Calculated properties

rhombohedral Ba-Ni-Cu compound BaNiCu$_{2}$ (R3m) was studied in LAK (remark: doubtful: it includes the strain energy of another functional's geometry), where its formation enthalpy equals 0.04 eV/atom.
Within SG4, tetragonal Hf-Fe-In compound Hf$_{2}$FeIn (P4/mmm) is found to have an atomic volume of 18.1 Å^3/atom.
orthorhombic CO$_{2}$ (Cmce) (0.5 GPa) was studied in rVV10, where its atomic volume equals 13.4 Å^3/atom. In the lab, CO2 (Pa-3) at ambient pressure shows a volume of 14.82 Å³/atom (150 K, diffraction).
Within AM05, theta-CuAl$_{2}$ (biaxially strained by +2.4% in the (100) plane) is found to have a DOS near E$_{F}$ (about ±0.2 eV) of 0.343 states/eV per atom.
Zn5CdSnO8 (Immm) was studied in PBEsol+D3(BJ), where its computed band-gap energy equals 0.60 eV.
tetragonal InAuGeS$_{4}$ (I$\bar{4}$) was studied in r²SCAN, where its computed band-gap energy equals 1.39 eV.
Within HSE, CoPd4Ni2Cu (P4mm) (+2% biaxial strain in the (001) plane) (remark: doubtful: it relaxed to a cell whose proportions differ from the given one's by over 8%) is found to have an atomic volume of 13.7 Å^3/atom.
orthorhombic V$_{3}$B$_{4}$ (vanadium boride) (Immm) (uniaxial [001] strain of +1.5%) was studied in r²SCAN, where its maximum first-shell bond length around boron equals 1.760 Å and its strain averaged over the two transverse directions equals -0.252 %.
Within r²SCAN, tetragonal Pb$_{2}$Cd$_{2}$SnS$_{5}$ (lead cadmium tin sulfide) (I4mm) (biaxially strained by -1% in the (110) plane) is found to have a strain energy E$_{s}$ of 2.113 meV per atom and an average in-plane stress (tensile positive) of -1.294 GPa.
NiCo6Ag (P4/mmm) was studied in MACE-MPA-0 (machine-learned potential), where its formation enthalpy equals 0.20 eV/atom.
monoclinic ZrSeS$_{4}$ (P2/m) was studied in DFT-LDA (remark: doubtful: it includes the strain energy of another functional's geometry), where its formation enthalpy equals -0.87 eV/atom.
K2NiF4-type MnRb$_{2}$F$_{4}$ was studied in GGA-PBEsol, where its formation enthalpy equals -2.54 eV/atom.
Within GGA-PBEsol, rhombohedral AlB$_{4}$N$_{3}$P$_{2}$ (R3m) is found to have an onset of the high-absorption region (α ≥ 10/μm) of 4.064 eV, a reflectance (589 nm) of 23.74 %, a real part of the complex refractive index at 589 nm of 2.900, an Im(ñ) at 589 nm of 0.037, a real part of the complex refractive index at 193 nm of 3.434 and an Im(ñ) at 193 nm of 1.738.
Within SevenNet-l3i5 (machine-learned potential), rhombohedral GaCuSi$_{2}$O$_{6}$ (R3) is found to have a lowest optical phonon frequency at Γ (imaginary shown as negative) of 95.59 cm^-1.
monoclinic CrGeF$_{4}$ (C2/c) (3 GPa) was studied in BEEF-vdW, where its total magnetic moment per atom equals 0.67 μ_B/atom.
hexagonal U-Zn-Ga compound UZnGa (P6$_{3}$/mmc) was studied in GGA-PBEsol, where its ρ equals 11.73 g/cm3, its mean distance to the closest neighbouring atom equals 2.730 Å, its lattice parameter a equals 4.650 Å, its unit-cell edge length c equals 5.643 Å and its mean bond length between the Zn site and its 11 nearest neighbours equals 2.899 Å.